compound; space group; case; theory; remark; result; measured
Hf₂GaN; Cm, monoclinic; -; r2SCAN; -; "a 5.529 Å; b lattice parameter 3.192 Å; length of lattice vector c 7.235 Å; ρ 11.86 g/cc; mean nearest-neighbour (NN) spacing 2.394 Å; mean interatomic distance between hafnium and its 3 nearest neighbouring atoms 2.240 Å"; -
CaAu₂Sn₂; P2₁/m, monoclinic; -; LDA; doubtful: it includes the strain energy of another functional's geometry; formation enthalpy -0.52 eV atom⁻¹; -
GdOH; P4/nmm, tetragonal; -; HSE06; -; theoretical E_gap 2.43 eV; -
In₆Sb₂Se₃S; Amm2, orthorhombic; -; TM; doubtful: it includes the strain energy of another functional's geometry; formation enthalpy -0.33 eV atom⁻¹; -
Na₃VO₈; I-42m, tetragonal; -; MACE-MPA-0 (machine-learned potential); -; maximum phonon frequency at Γ (simulation cell) 891.5 cm-1; -
BaAlZn₂; Fm-3m, cubic; -; PBEsol; -; lowest zone-centre optic mode frequency (negative when imaginary) 99.51 cm-1; -
AgAlSe₂O₈; C2/m, monoclinic; -; r2SCAN; -; formation enthalpy -1.19 eV atom⁻¹; -
SiGeO₄; I4₁md, tetragonal; -; r2SCAN+rVV10; -; V/N 8.5 Å³ per atom; -
Li₂SnF₆; P-31m, trigonal; -; HSE06+BSE; -; "lowest direct exciton binding energy 2.427 eV; excitation energy of the lowest-lying bright excitonic state 5.745 eV; 589 nm refractive index with excitonic contributions included 1.534"; -
SrAl2S4; I422; -; PBEsol; -; static relative permittivity 9.4; -
Sn₄Pb₂SiC; I-4, tetragonal; -; PBEsol; -; "electronic density of states near the Fermi level (within about 0.4 eV) 0.217 states/eV per atom; isotropic shear modulus μ (Hill approximation) 23.65 GPa; VRH-averaged elastic modulus E 61.66 GPa; maximum phonon frequency at Γ (simulation cell) 508.2 cm-1; formation energy referenced to the I-42d phases of Sn₂PbSi and Sn₂PbC 0.571 meV atom⁻¹; Poisson's ratio (Voigt–Reuss–Hill average) 0.304"; -
SnGe₄Si₇; P3m1, trigonal; -; PBEsol; -; V/N 21.9 Å³ per atom; -
Mg₃AuZn₂; P4/mmm, tetragonal; -; HSE12+SOC; -; theoretical E_gap 0.00 eV; -
HfTi₃; Cmcm, orthorhombic; -; PET-OMat-S (machine-learned potential); -; V/N 18.7 Å³ per atom; -
TiNiP; P63/mmc; -; r2SCAN; -; "e-ph resistivity at 300 K (I ∥ ab) 64.87 μΩ·cm; 300 K lattice-scattering resistivity along c 52.82 μΩ·cm; λe-ph 0.683; mean free path le of conduction electrons at 300 K 2.481 nm"; -
InAl₂N₃; P3m1, trigonal; uniaxial strain ∥ [0001]: -2%; WC; -; "ΔE vs. the undeformed cell 5.304 meV atom⁻¹; uniaxial stress σ (positive in tension) -6.802 GPa"; -
Ba2MnTeO6; Fm-3m; -; PBEsol+U; not the ground state; V/N 13.8 Å³ per atom; volume 13.82 Å³/atom (2 K, diffraction)
ZrIrCoAl; F-43m, cubic; -; r2SCAN; without LO-TO splitting; top zone-centre optical mode 284 cm-1; -
TaIrCu₂; I4/mmm, tetragonal; -; PET-MAD-S 1.6 (machine-learned potential); -; "isotropic shear modulus μ (Hill approximation) 74.74 GPa; VRH-averaged elastic modulus E 200.1 GPa; stiffness matrix element C11 304.0 GPa; stiffness matrix element C12 237.9 GPa; stiffness matrix element C13 154.2 GPa; stiffness matrix element C33 227.8 GPa"; -
GaAl₄Sb₅; R3m, rhombohedral; -; SCAN0; -; theoretical Eg (direct) 1.954 eV; Al0.8Ga0.2Sb (alloy, F-43m): band gap 1.49 eV (300 K, cast ingot, p-type 8.6e17 to 2.8e18 cm-3, optical)
BaSr₂Zn₃O₆; C2, monoclinic; at a pressure of 3 GPa; PBEsol; -; "lowest zone-centre optic mode frequency (negative when imaginary) 56.26 cm-1; average ε∞ 4.100; long-wavelength index of refraction (isotropic average) 2.025"; -
Pt₄AgTiCu₄; Pmmm, orthorhombic; at a pressure of 5 GPa; r2SCAN; -; "a 2.797 Å; b lattice parameter 3.540 Å; length of lattice vector c 13.80 Å; ρ 14.47 g/cc; mean nearest-neighbour (NN) spacing 2.633 Å; shortest Pt nearest-neighbour distance 2.612 Å"; -
BiIn2LaTe6; Cm; -; r2SCAN+rVV10; -; theoretical E_gap 0.57 eV; -
Ti₂Ir₂RhPt₃; Fmmm, orthorhombic; -; PET-MAD-S 1.6 (machine-learned potential); -; V/N 14.5 Å³ per atom; -